Computed values

The (010) surface plane of Pt1 Sn2 (space group P21/c) (film thickness 13.1 Å) was studied in r²SCAN, where its surface energy σ equals 0.85 J/m2.
A neutral Ti vacancy (next to 6 Ti and 8 W) in TiW (space group Pmmn) (32-atom cell) was studied in r²SCAN, where its D(E) averaged from about 0.4 eV below to about 0.4 eV above EF equals 1.127 states/eV per atom.
Within r2SCAN+rVV10, a neutral copper vacancy (VCu) in Cu3 Sb1 Se4 (space group P-43m) (32-atom simulation cell) is found to have a D(E) averaged from about 0.4 eV below to about 0.4 eV above EF of 0.456 states/eV per atom.
Within HLE17, Br2 Co1 Rh1 Te2 (space group Pm) (remark: doubtful) is found to have an electron band mass of 0.96 m_e.
Within HSE, a neutral Al vacancy (next to 3 As and 3 P) in GaAl6P3As4 (space group P-1) (28-atom cell) is found to have a D(E) averaged from about 0.4 eV below to about 0.4 eV above EF of 0.348 states/eV per atom.
Within Stillinger-Weber (force field), Cd1 S5 Se1 Zn5 (space group P2) is found to have a vt (polycrystal) of 2.766 km s⁻¹ and a θD^el of 332.7 K.
A (11-20) film of Ge2 Mo1 W1 (thickness ≈ 10 Å, C substituted for the outermost Ge) was studied in HSE, where its calculated bandgap equals 0.00 eV.
Within GGA-PBEsol, neutral interstitial phosphorus (P_i) in Ga6 In1 P7 (space group Imm2) (28-atom supercell, elemental reference states) is found to have an energy of formation of 3.09 eV.
Within DFT-LDA, the (100) surface of Sr3Cr2O8 (space group C2) (12.9 Å film) is found to have a total magnetic moment per atom of 0.15 μB per atom.
Nickel at the zinc position (NiZn) in zincblende zinc(II) oxide (site fraction 1/27) was studied in r2SCAN+rVV10 (remark: doubtful: the run may have ended in a false, metastable or unconverged electronic or spin state), where its calculated largest energy gap near the Fermi level equals 1.014 eV and its calculated E_LUMO − E_HOMO equals 0.000 eV. As measured, undoped ZnO (zinc blende, F-43m) has a band gap of 3.27 eV.
Within HSE, the (100) surface plane of Nb1 Ni2 Si2 (space group I4/mmm) (film thickness 5.4 Å) is found to have a D(E) averaged from about 0.2 eV below to about 0.2 eV above EF of 0.540 states/eV per atom.
Within BLYP, the (11-20) surface plane of As1 Cl1 Cu2 (space group P3m1) (film thickness 8.3 Å) (remark: doubtful: it includes the strain energy of another functional's geometry) is found to have a surface energy σ of -0.11 J/m2.
Within r²SCAN, fct CoPt is found to have a lattice parameter a of 2.674 Å and a c lattice constant of 3.731 Å. As measured, it has a = 2.691, c = 3.684 Å (diffraction).
Gold at the aluminum position (AuAl) in aluminum diboride (space group P6/mmm) (site fraction 1/24) was studied in GAM, where its D(E) averaged from about 0.4 eV below to about 0.4 eV above EF equals 0.132 states/eV per atom.
Within HSE, CuPdBiSe3 (space group P212121) (remark: doubtful: the k-points may have missed a band edge, or a crossing of bands) is found to have a calculated bandgap of 1.16 eV.
Within HSE, the (100) surface of YNbSn (space group P4/nmm) (4.2 Å film) is found to have a calculated bandgap of 0.00 eV.